BaPdCdGa in R3m, No. 160, under uniaxial strain of -2% in the [0001] direction by r2SCAN+SOC → volume per atom 26.2 Å^3/atom
NaSbSe₂ in R-3m, No. 166, under biaxial strain of +0.75% in the (11-20) plane by GGA-PBEsol (remark: without LO-TO splitting) → ω_max(Γ) 189 cm-1
Cd2MgCaSe4 in P2/m by r2SCAN meta-GGA → formation enthalpy -1.24 eV atom⁻¹
La₂PtCu₃ in Pmm2, No. 25 by HISS → density of electronic states g(E) within roughly 0.4 eV on either side of the Fermi level 0.509 states/eV per atom
CaRhCl₆ in R-3m, No. 166 by GGA-PBEsol → volumetric mass density 2.463 g/cm^3, avg. NN distance rNN 2.364 Å, length of lattice vector c 6.636 Å
YSc2InN4 in I4/mmm by GGA-PBEsol → second-order elastic constant C33 340.2 GPa, second-order elastic constant C44 126.3 GPa, νH 0.234, longitudinal sound velocity vl (polycrystalline) 7.755 km s⁻¹, speed of sound (shear waves, polycrystal) 4.567 km s⁻¹, θD^el 651.3 K
β-elemental tin in I4₁/amd, No. 141 by vdW-DF3-opt2 → volume per atom 27.8 Å^3/atom [experiment: volume = 27.06 Å³/atom (298 K, diffraction)]
PtPdGeSi in Pmn2₁, No. 31 by r2SCAN meta-GGA → resistivity ρ at 300 K 22.4 uOhm cm
rhombohedral LaFeO3 in R-3c by HSE12 → maximum atom-resolved spin moment 4.239 μB [experiment: LaFeO3 (Pnma): ordered moment = 4.4 μB (for Fe, 110 K, neutron powder diffraction)]
Ag₃Ge in Pm-3m, No. 221 by r2SCAN meta-GGA → second-order elastic constant C44 30.40 GPa, νH 0.388, longitudinal sound velocity vl (polycrystalline) 3.686 km s⁻¹, speed of sound (shear waves, polycrystal) 1.575 km s⁻¹, θD^el 204.7 K
ZnSiSb₂ in I-42d, No. 122, under biaxial strain of +1% in the (100) plane by DD-RSH-CAM → theoretical band gap 1.03 eV
InGa₃Ge₄O₁₄ in R-3m, No. 166 by MACE-MPA-0 (machine-learned potential) → G_Hill 49.69 GPa, Young's modulus E in the Hill approximation 136.3 GPa, maximum zone-centre phonon frequency ω_max of the modelled cell 828.8 cm-1, νH 0.372, longitudinal sound velocity vl (polycrystalline) 6.266 km s⁻¹, speed of sound (shear waves, polycrystal) 2.829 km s⁻¹